{"formula": "tetragonal SnGd₂S₄", "sg": "I4̄2d", "xc": "r2SCAN+rVV10", "maximum local magnetic moment [μ_B]": 6.98, "magnetic polarization J [T]": 0.00, "lowest energy among non-FM spin configurations, referenced to FM [meV per magnetic atom]": -3}
{"formula": "hexagonal CoSc₆Te₂", "sg": "P6̄2m", "xc": "r2SCAN+rVV10", "remark": "the magnetic order is undecided", "maximum local magnetic moment [μ_B]": 0.81, "magnetic polarization J [T]": 0.10, "magnitude of the spin polarization at the Fermi level [%]": 11, "lowest energy among non-FM spin configurations, referenced to FM [meV per magnetic atom]": 3}
{"formula": "monoclinic CoZnNa₂F₆", "sg": "C2/m", "xc": "r2SCAN+U", "remark": "the magnetic order is undecided", "maximum local magnetic moment [μ_B]": 2.64, "magnetic polarization J [T]": 0.31, "lowest energy among non-FM spin configurations, referenced to FM [meV per magnetic atom]": 0.0}
{"formula": "rhombohedral Co₁₂GdB₆", "sg": "R3̄m", "xc": "r2SCAN meta-GGA", "maximum local magnetic moment [μ_B]": 7.14, "magnetic polarization J [T]": 0.16, "magnitude of the spin polarization at the Fermi level [%]": 29, "lowest energy among non-FM spin configurations, referenced to FM [meV per magnetic atom]": -10, "lab value": "ordered moment 6.9 μB (for Gd, 4 K, neutron diffraction), saturation moment per atom 0.0789 μB (SrNi12B6 type, 77 K)"}
{"formula": "2H-cuprous ferrite", "sg": "P6₃/mmc", "xc": "r2SCAN+U", "maximum local magnetic moment [μ_B]": 4.00, "magnetic polarization J [T]": 0.00, "lab value": "CuFeO2 (delafossite, rhombohedral, R-3m): saturation moment per atom 1.25 μB (powder, in a saturating field, 8 K, pulsed-field magnetization); CuFeO2 (R-3m): ordered moment 4.4 μB (for Fe, by neutron diffraction)"}
{"formula": "1T-lithium titanium disulfide", "sg": "P3̄m1", "xc": "r2SCAN meta-GGA", "remark": "the magnetic order is undecided", "maximum local magnetic moment [μ_B]": 0.67, "magnetic polarization J [T]": 0.16, "magnitude of the spin polarization at the Fermi level [%]": 37, "lowest energy among non-FM spin configurations, referenced to FM [meV per magnetic atom]": 2}
{"formula": "cubic InNbTi₂", "sg": "Fm3̄m", "xc": "r2SCAN meta-GGA", "maximum local magnetic moment [μ_B]": 0.62, "magnitude of the spin polarization at the Fermi level [%]": 0.0}
{"formula": "tetragonal InCa₅Sb₂", "sg": "I4/mcm", "xc": "r2SCAN+rVV10", "maximum local magnetic moment [μ_B]": 0.11, "magnetic polarization J [T]": 0.02, "magnitude of the spin polarization at the Fermi level [%]": 81, "lowest energy among non-FM spin configurations, referenced to FM [meV per magnetic atom]": 37.1}
{"formula": "orthorhombic Mn₃MoW₂B₄", "sg": "Amm2", "xc": "r2SCAN meta-GGA", "maximum local magnetic moment [μ_B]": 2.44, "magnetic polarization J [T]": 0.00, "magnitude of the spin polarization at the Fermi level [%]": 0.0, "lowest energy among non-FM spin configurations, referenced to FM [meV per magnetic atom]": -5}
{"formula": "hexagonal ZnNiCe", "sg": "P6̄2m", "xc": "r2SCAN meta-GGA", "maximum local magnetic moment [μ_B]": 0.37, "magnetic polarization J [T]": 0.09, "magnitude of the spin polarization at the Fermi level [%]": 20, "lowest energy among non-FM spin configurations, referenced to FM [meV per magnetic atom]": 4}
{"formula": "rhombohedral Co₂Ca₃O₆", "sg": "R3̄c", "xc": "r2SCAN meta-GGA", "maximum local magnetic moment [μ_B]": 2.85, "lab value": "ordered moment 5.25 μB (trigonal, single crystal, for Co, magnetometry)"}
{"formula": "α-chromium oxyhydroxide", "sg": "R3m", "xc": "r2SCAN+rVV10", "maximum local magnetic moment [μ_B]": 2.38, "magnetic polarization J [T]": 0.00, "lowest energy among non-FM spin configurations, referenced to FM [meV per magnetic atom]": -15}
{"formula": "tetragonal Co₂CsSe₂", "sg": "I4/mmm", "xc": "GGA-PBEsol", "remark": "the magnetic order is undecided", "maximum local magnetic moment [μ_B]": 0.75, "magnetic polarization J [T]": 0.19, "magnitude of the spin polarization at the Fermi level [%]": 41, "lowest energy among non-FM spin configurations, referenced to FM [meV per magnetic atom]": 3, "lab value": "ordered moment 0.772 μB (single crystal, for Co, 10 K, single-crystal neutron diffraction)"}
{"formula": "tetragonal MnCuTlS₂", "sg": "I4̄m2", "xc": "r2SCAN meta-GGA", "maximum local magnetic moment [μ_B]": 3.92, "magnetic polarization J [T]": 0.00, "lowest energy among non-FM spin configurations, referenced to FM [meV per magnetic atom]": -177}
{"formula": "tetragonal MnCd₂MgTe₄", "sg": "I4̄2m", "xc": "r2SCAN+rVV10", "maximum local magnetic moment [μ_B]": 4.39, "magnetic polarization J [T]": 0.00, "lowest energy among non-FM spin configurations, referenced to FM [meV per magnetic atom]": -5}
{"formula": "FeIn2GaSe4", "sg": "P1", "xc": "r2SCAN+rVV10", "maximum local magnetic moment [μ_B]": 3.55, "magnetic polarization J [T]": 0.00, "lowest energy among non-FM spin configurations, referenced to FM [meV per magnetic atom]": -64}